Computed values

DFT (PBEsol) predicts that Ni2SbTe (P-6m2) has a V/N of 17.3 A^3/atom.

DFT (PBEsol) predicts that Ba3O13V4 (C2/c) has a V/N of 16.6 A^3/atom. When it is measured, the volume is 16.68 Å³/atom (diffraction).

DFT (r2SCAN) gives Zr2SnN (P63/mmc) a V/N of 17.3 A^3/atom.

DFT (r2SCAN) predicts that Ca3MoN4 (Pmn21) has a V/N of 16.3 A^3/atom.

DFT (r2SCAN) gives Ge2O6Pb (P-31m) a V/N of 10.8 A^3/atom.

DFT (r2SCAN) predicts that Sc2SiTe (P63/mmc) has a V/N of 23.2 A^3/atom.

DFT (r2SCAN) gives CaCo4Y (F-43m) a V/N of 15.5 A^3/atom.

r2SCANh predicts that CaO4Rh2 (Pnma) has a V/N of 10.7 A^3/atom. Experiment gives it a volume of 10.48 Å³/atom (diffraction).

DFT (r2SCAN) gives V6MoMn (P4/mmm) a V/N of 13.3 A^3/atom.

DFT (r2SCAN) gives ordered Sc0.125Al0.875N (Cm) a V/N of 10.9 A^3/atom.

DFT (r2SCAN) predicts that Ba5In6O14 (Cmc21) has a V/N of 19.2 A^3/atom.

hybrid DFT (HSE06) predicts that KCuTe (P63/mmc) has a V/N of 29.3 A^3/atom. In the lab, it shows a volume of 28.57 Å³/atom (diffraction).